Formula, Space group, System, Theory, Remark, Volume [Å^3/atom], experimental value
NaIn3P2Te2, P-4m2, -2% biaxial strain in the (001) plane, PBEsol, -, 30.3, -
Ti₃Co, "Immm, No. 71", -, PBEsol, -, 14.4, -
MnB₂, "Cmmm, No. 65", -, HISS, not the ground state; doubtful: it relaxed to a cell whose proportions differ from the given one's by over 8%, 9.1, MnB2 (P6/mmm): volume = 7.93 Å³/atom (diffraction)
Ge₂SnS₂Se, "Cm, No. 8", -, r2SCAN, doubtful: it relaxed to a cell whose proportions differ from the given one's by over 8%, 23.8, -